DFT results

51R-SiC (space group R3m) | PBEsol | volume per atom: 10 Å³/atom [measured: volume = 10.34 Å³/atom (51-layer polytype, diffraction)]
cubic Ba2TiPbO6 (space group Fm-3m) | PBE | volume per atom: 15 Å³/atom
monoclinic Si6Ge3CSn2 (space group Cm), -2.25% biaxial strain in the (001) plane | SCAN | average DOS within approximately ±0.4 eV of the Fermi level: 0.112 states/eV per atom
WMoAl10 (space group P312), -1.5% uniaxial strain along [11-20] | PBEsol | theoretical electronic band gap: 0.0 eV
L12 ScAl3 (space group Pm-3m) | r2SCAN | volume per atom: 17 Å³/atom
Ge2PBr, freestanding sheet, +2% biaxial strain in its plane | PBEsol | energy relative to the unstrained structure: 4.506 meV/atom | average in-plane stress (tensile positive): 1.678 N/m
CdZnTe2 (space group P3m1) | PBE | mass per unit volume: 5.470 g/cm3 | average nearest-neighbour interatomic distance: 2.749 Å | lattice parameter along the a axis: 4.510 Å | cell length c: 29.85 Å | average nearest-neighbor distance at the 4-coordinate Zn site: 2.723 Å
TmNi2B2C (space group I4/mmm) | PBE | average DOS within approximately ±0.2 eV of the Fermi level: 1.358 states/eV per atom | electron spin polarization in an energy window around E_F: -78.15 % | largest atomic spin magnetic moment: 1.422 Bohr magnetons
rhombohedral WTiCN (space group R3m) | PBEsol | mass per unit volume: 10.83 g/cm3 | average nearest-neighbour interatomic distance: 2.115 Å | lattice parameter along the a axis: 3.025 Å | cell length c: 14.96 Å | average nearest-neighbor distance at the 6-coordinate W site: 2.161 Å
monoclinic Ti2CoCu (space group Pm) | PBEsol | average nearest-neighbor distance at the 7-coordinate Ti site: 2.580 Å
tetragonal ordered Ga0.5In0.5N (space group P4/mmm), on the lattice of ScInN2 | PET-OMat-S (machine-learned potential) | C44: 135.1 GPa
LiAlNb2O6 (space group Pmm2), at 2 GPa | LAK | average DOS within approximately ±0.2 eV of the Fermi level: 0.288 states/eV per atom
AlCu (space group P-6m2), +0.8% biaxial strain in the (0001) plane | vdW-DF2 | theoretical electronic band gap: 0.0 eV [measured: unstrained AlCu (C2/m): band gap = 0 eV (metallic, no gap)]
orthorhombic HFeS2 (space group Cmcm) | PBE (remark: doubtful) | average DOS within approximately ±0.2 eV of the Fermi level: 0.734 states/eV per atom
TlGaSSe (space group R3m) | AM05 | volume per atom: 22 Å³/atom
HfZrC2O8 (space group I-4m2) | SevenNet-0 (machine-learned potential) (remark: without LO-TO splitting) | highest optical phonon frequency at Γ: 912 cm^-1
monoclinic SnCSi2O8 (space group C2), -1.5% biaxial strain in the (001) plane | PBE | CBM effective mass: 0.66 m_0
SrCaHfSnO6 (space group I-4) | PBE (remark: doubtful: it includes the strain energy of another functional's geometry) | ΔH_f: -2.8 eV per atom
monoclinic ordered Hf0.5Zr0.5GeO4 (space group Pm) | RPBE (remark: doubtful) | CBM effective mass: 1.50 m_0
half-Heusler NiZnSb, +1.5% uniaxial strain along [111] | PET-MAD-S 1.6 (machine-learned potential) | volume per atom: 17 Å³/atom
YCd4PO4 (space group P4/mmm), +1.6% biaxial strain in the (001) plane | LDA | volume per atom: 16 Å³/atom
PtCo5Al2 (space group R-3m) | PBE | average DOS within approximately ±0.2 eV of the Fermi level: 1.048 states/eV per atom | electron spin polarization in an energy window around E_F: -60.45 % | largest atomic spin magnetic moment: 1.840 Bohr magnetons
quartz (SiO2) (space group P3121), +2.25% biaxial strain in the (0001) plane | PET-OMAD-S (machine-learned potential) | energy relative to the unstrained structure: 3.228 meV/atom | half-trace of the in-plane stress tensor (compression negative): 1.712 GPa
orthorhombic ordered Zr0.5Ti0.5O2 (space group Pmn21) | HSEsol | theoretical electronic band gap: 3.6 eV [measured: Zr0.5Ti0.5O2 (alloy, Pbcn): band gap = 3.65 eV (diffuse reflectance at room temperature)]